Calculated properties

formula, space group, system, functional, computed VBM–CBM gap [eV], experimental value
Zn4Hg2S2Te3Se, #8, -, hybrid DFT (HSE06), 0.56, -
perfluoropentacene, #14, "(010) biaxial strain, ε_∥ = -3%, ε_⊥ = 0", DFT (LDA), 0.55, "C22F14 (P21/c): band gap 2.5 eV (film, 10 nm)"
BaTiO3, Amm2, +3% shear strain between [010] and [100], DFT (r2SCAN), 2.64, "unstrained BaTiO3 (perovskite, P4mm): band gap 3.3 eV (approximate)"
AlSr2BaO4F, #140, -, DD-PBE0, 7.36, -